In the lab, HfO2 (P21/c) shows a band gap of 5.8 eV (monoclinic).
Q: What does B3LYP give for m-HfO2 (on the r2SCAN structure)?
A: The calculated band gap is 6.0 eV.

Task: estimate the r2SCAN result for TaCl4 (space group C2/m).
Answer: calculated band gap 1.4 eV

Measurements on Zn3In2S6 (P3m1) find an optical gap of 2.74 eV (extrapolated as for an indirect gap, at room temperature, by diffuse reflectance, on a powder).
Q: What does PBE0 give for Zn3In2S6 (space group P3m1) (on the r2SCAN+rVV10 structure)?
A: The calculated band gap is 1.4 eV.

In experiments on K3Ta2AsS11 (Cc), the optical gap is 2.21 eV (powder, electronic absorption spectroscopy).
Q: What does HSEsol give for K3Ta2AsS11 (space group Cc)?
A: The calculated band gap is 2.7 eV.

Measurements on PrScO3 (Pnma) find a band gap of 4.74 eV.
Q: What does G₀W₀@r2SCAN give for PrScO3 (space group Pnma) (on the r2SCAN structure) (remark: 4f levels left out)?
A: The calculated band gap is 6.8 eV.

Q: What does B3LYP give for Cs2HfF6 (space group P-3m1)?
A: The calculated band gap is 9.4 eV.

Experimentally, CdIn2S4 (Fd-3m) has a band gap of 2.3 eV (thiospinel, powder, UV-vis/NIR diffuse reflectance).
Task: estimate the DD-RSH-CAM with spin-orbit coupling result for CdIn2S4 (space group Fd-3m) (on the r2SCAN structure).
Answer: calculated band gap 2.6 eV

Task: estimate the HSE06 result for Ba3P3O10Cl (space group Pca21) (on the r2SCAN structure).
Answer: calculated band gap 7.0 eV

In the lab, ZnAs (Pbca) shows a band gap of 0.9 eV (diffuse reflectance).
Q: What does B3LYP give for CdSb-type ZnAs (on the r2SCAN structure)?
A: The calculated band gap is 1.3 eV.

Q: What does HSE06+D3 give for K2AgIn3Se6 (space group C2/c)?
A: The calculated band gap is 2.2 eV.

Q: What does B3LYP give for rock-salt LaN?
A: The calculated band gap is 1.4 eV.

Experiment gives Tl3AsS4 (Pnma) a band gap of 1.8 eV.
Task: estimate the r2SCANh result for fangite (Tl3AsS4).
Answer: calculated band gap 2.5 eV

As measured, Sb2Se3 (Pnma) has a band gap of 1.2 eV (orthorhombic, 0 K, approximate).
Q: What does HSE06, changed by as much as spin-orbit coupling changes the semilocal one give for antimonselite (Sb2Se3) (on the r2SCAN+rVV10 structure)?
A: The calculated band gap is 1.3 eV.

Task: estimate the PBEsol result for CsNbB2O6 (space group Pmn21).
Answer: calculated band gap 3.2 eV

Q: What does LC-ωPBE give for tetragonal CsAuCl3 perovskite (space group I4/mmm) (on the r2SCAN+rVV10 structure)?
A: The calculated band gap is 5.1 eV.

Task: estimate the PBE+D3 result for antifluorite Na2S (space group Fm-3m).
Answer: calculated band gap 2.6 eV

Task: estimate the LDA result for NaV2O4 (space group C2/c).
Answer: calculated band gap 0.0 eV

Measurements on CsInCl3 (I4/m) find an optical gap of 2.9 eV (charge-ordered distorted double perovskite, 300 K, optical absorbance in diamond anvil cell).
Q: What does vdW-DF2 give for CsInCl3 (space group I4/m)?
A: The calculated band gap is 1.9 eV.

Task: estimate the SCAN result for TeCl4 (space group C2/c).
Answer: calculated band gap 3.2 eV

In the lab, Fe2B2O5 (P-1) shows a band gap of 3.6 eV (absorption edge from diffuse reflectance).
Q: What does G₀W₀@r2SCAN+U with spin-orbit coupling give for Fe2B2O5 (space group P-1) (on the r2SCAN+U structure)?
A: The calculated band gap is 4.0 eV.

Q: What does GLLB-SC give for orthorhombic perovskite SrZrO3 (space group Pnma) (on the r2SCAN structure)?
A: The calculated band gap is 6.9 eV.

Q: What does G₀W₀@r2SCAN, plus r2SCAN's shift by spin-orbit coupling give for RuIn3 (space group P42/mnm) (on the r2SCAN structure)?
A: The calculated band gap is 0.5 eV.

Q: What does G₀W₀@r2SCAN give for Ag2Nb(S2)(P2S6) (space group Pnma) (on the r2SCAN structure)?
A: The calculated band gap is 2.9 eV.

Q: What does B3LYP give for In2BP3O12 (space group P63/m) (on the r2SCAN structure)?
A: The calculated band gap is 6.3 eV.